MgAgAs-type YAuPb | PBE | lowest plasma frequency of any direction: 0.61 eV | highest plasma frequency of any direction: 0.61 eV | root-mean-square Fermi velocity: 2.39 10⁵ m/s | resistivity times mean free path: 340.2 10⁻¹⁶ Ω m² | resistivity times mean free path, along the best axis: 340.2 10⁻¹⁶ Ω m² | resistivity times mean free path, along the worst axis: 340.2 10⁻¹⁶ Ω m²
KCuPtS3 [Cmcm] | r2SCAN | net magnetic moment: 0.0 μB/atom
NaLuOsH6 [F-43m] | HSE06 | computed least direct gap: 4.26 eV
K2GeSiSe4 [I-42m] | the Bethe-Salpeter equation (on r²SCAN's bands) | binding energy of the lowest singlet exciton by the Bethe-Salpeter equation: 0.374 eV | height of the first bright exciton above the lowest singlet: 0.000 meV | separation of the lowest singlet from the first that isn't dark: 0.000 meV | total oscillator strength of the first bright exciton: 0.71 per nm³ | best-polarised oscillator strength of the first bright exciton: 1.1 per nm³ | height of the lowest singlet exciton above the lowest triplet: 454.5 meV
KNO2 [P2_1/c] | r2SCAN | formation energy: -1.0 eV/atom; vs measured: KNO2 (phase not stated): formation enthalpy -87.66 kcal/mol
Y2CBr2 [R-3m] | the Bethe-Salpeter equation (on r²SCAN's bands) | total oscillator strength of the first bright exciton: 2.15 per nm³ | height of the lowest singlet exciton above the lowest triplet: 30.9 meV | best-polarised oscillator strength of the first bright exciton: 3.2 per nm³ | binding energy of the lowest singlet exciton by the Bethe-Salpeter equation: 0.261 eV | height of the first bright exciton above the lowest singlet: 11 meV
HgSc2O4 [Fd-3m] | r2SCAN | mean electron effective mass: 0.30 m_e
LiTlSe [Pnma] | r2SCAN | formation energy: -0.9 eV/atom
SrGa [Pm-3m] | LDA | formation energy: -0.4 eV/atom
ScBC [P6_3/mmc] | r2SCAN | density: 4.20 g/cm³ | cohesive energy: 6.60 eV/atom | states at Fermi level: 0.116 per eV per atom
Li2HgBi [Fm-3m] | r²SCAN+rVV10 | density: 8.75 g/cm³ | energy above competing phases: 7 meV/atom | cohesive energy: 2.05 eV/atom | states at Fermi level: 0.23 per eV per atom
CaPtGe [I4_1md] | PBEsol | density: 7.89 g/cm³ | states at Fermi level: 0.49 per eV per atom
CuZnAl [F-43m] | r2SCAN | formation energy: -0.1 eV/atom
Sr2La2Sb3 [I-4] | PBEsol, quasi-harmonic to first order | mean linear thermal expansion from 300 to 1000 K by PBEsol: 14.3 10⁻⁶/K | mean linear thermal expansion at 300 K by PBEsol: 13.9 10⁻⁶/K | mean Grüneisen parameter at 300 K by PBEsol: 1.51 | thermal pressure coefficient at 300 K by PBEsol: 1.90 MPa/K
ZrAsTe [Immm] | r2SCAN | formation energy: -1.0 eV/atom
Cd2P2Se6 [P-31m] | r2SCAN | mean electron effective mass: 0.21 m_e
LuMo2Ga4 [I4/mmm] | anisotropic Eliashberg theory in PBEsol | superconducting temperature by anisotropic Eliashberg theory: 0.9 K
Lu2Se2ClF [Cmcm] | HSE06 | computed least direct gap: 3.52 eV
Li2MgCdSb2 [I-42d] | rev-vdW-DF2 | volume: 25 Å³/atom
LiSc3O4 [Pm-3m] | PBEsol | density: 4.20 g/cm³ | states at Fermi level: 0.20 per eV per atom
Mg3In2As4 [P-43m] | rev-vdW-DF2 | volume: 27 Å³/atom
PtAu3Al8 [Pm-3m] | r²SCAN, for the best-conducting or the mean polarisation | energy of the lowest plasmon for the best-conducting or the mean polarisation: 2.53 eV
Ba3Zn2As2O2 [R-3m] | r2SCAN | volume: 24 Å³/atom
I2O5 [C2] | r2SCAN | formation energy: -0.2 eV/atom; vs measured: I2O5 (P21/c): formation enthalpy -158.1 kJ/mol
NaAuTe2 [C2/m] | r²SCAN+rVV10 | volume: 30 Å³/atom
BiBr3 [R-3c] | r²SCAN+rVV10 | mean electron effective mass: 0.46 m_e
Rb2Sr2W3O12 [R-3] | r2SCAN | computed band gap: 2.5 eV
PtPb2 [Pa-3] | PBE | formation energy: -0.1 eV/atom
YSn4As5 [I4/m] | anisotropic Eliashberg theory in r²SCAN | superconducting temperature by anisotropic Eliashberg theory in r2SCAN: 2.0 K
Ti2GeSi3 [Amm2] | r2SCAN | net magnetic moment: 0.0 μB/atom
B27 TiSi | r2SCAN | density: 4.28 g/cm³ | energy above competing phases: -45 meV/atom | cohesive energy: 5.47 eV/atom | states at Fermi level: 0.24 per eV per atom; vs measured: density 4.24 g/cm³ (orthorhombic)
Hf3H2S2 [R-3m] | PBEsol | formation energy: -1.1 eV/atom